{"formula": "ZrO2", "sg": "C2/m, monoclinic", "xc": "r²SCAN", "volume [Å³/atom]": 15.8, "observed": "ZrO2 (P21/c): volume 11.72 Å³/atom (diffraction)"}